Simulation summary

Experiment gives InSb (F-43m) a volume of 34.12 Å³/atom (diffraction). Within PBEsol, β-tin-type InSb in I-4m2 is found to have a volume per atom of 26.7 Å³ per atom.